Calculated properties

At the DFT (PBEsol) level, MgMoN2 in P63/mmc (+1.5% biaxial strain in the (0001) plane) shows a harmonic mean of the directional hole effective masses of 0.388 m₀, a strain energy per atom of 8.868 meV/atom and an avg. in-plane stress (+ = tension) of 9.893 GPa.
At the PBEsol+D3(BJ) level, K2Li4SbAs in #25 (+1.5% biaxial strain parallel to (001)) shows a volume of 23.1 Å³ per atom.
According to hybrid DFT (HSE06), PbO2 (lead dioxide) in #62 (ε_[010] = +2%, uniaxial) (remark: doubtful) has a computed direct gap Eg,dir of 0.526 eV.
When C34H42N6NiS4 (P-1) at ambient pressure is measured, the volume is 10.96 Å³/atom (296 K, diffraction). According to DFT (LDA), C34H42N6NiS4 in #2 (under 1 GPa) (remark: doubtful: the cell isn't fully relaxed) has a volume of 8.6 Å³ per atom.
At the BEEF-vdW level, CuGeO3 (copper germanate) in #14 ((001) biaxial strain, ε∥ = +3%, ε⊥ = 0) shows a near-Fermi-level density of states (DOS, window half-width ≈ 0.4 eV) of 0.483 states/eV per atom.
According to DFT (PBEsol), YAlCO in #186 has a volume of 13.2 Å³ per atom.
According to rev-vdW-DF2, InGaSTe in R3m has a frequency of the lowest Γ-point optical mode (negative values denote imaginary frequencies) of 43.50 1/cm.
At the DFT (r2SCAN) level, Co2B (dicobalt boride) in #140 shows an E_f of -0.20 eV atom⁻¹.
At the DFT (PBEsol) level, Cu4Ag2Al9 intermetallic in #12 (+1.5% [010] uniaxial strain, lateral dimensions fixed) shows a near-Fermi-level density of states (DOS, window half-width ≈ 0.4 eV) of 0.326 states/eV per atom, a strain energy per atom of 1.811 meV/atom and a uniaxial stress (tension positive) of 2.549 GPa.
At the AM05 level, KScRu2O6 (potassium scandium ruthenium oxide) in #123 shows a volume of 11.3 Å³ per atom.
At the DFT (PBEsol) level, FeAg2ZnO4 in P2/m (spins 120° spiral) shows a near-Fermi-level density of states (DOS, window half-width ≈ 0.4 eV) of 0.383 states/eV per atom, a highest spin magnetic moment among all atomic sites of 1.690 μ_B and a total energy with respect to the ferromagnetically initialised state of -1.502 meV per Fe atom.
According to PET-OMat-S (machine-learned potential), Nb3VCrN5 (niobium vanadium chromium nitride) in #160 has a volume of 10.1 Å³ per atom.
According to hybrid DFT (HSE06), MoRh3Al2 intermetallic in #123 has a frequency of the lowest Γ-point optical mode (negative values denote imaginary frequencies) of 118.8 1/cm.
According to r2SCAN+D3(BJ), Ti3S2Se4 in #156 has an E_f of -1.40 eV atom⁻¹.
According to r2SCAN+D3(BJ), C34H26 in #2 (remark: doubtful: the cell isn't fully relaxed) has a frequency of the lowest Γ-point optical mode (negative values denote imaginary frequencies) of 56.90 1/cm.
At the DFT (PBEsol) level, KGaBr6 (potassium gallium bromide) in #1 (remark: doubtful: two programs disagree under PBEsol) shows a harmonic mean of the directional hole effective masses of 3.408 m₀.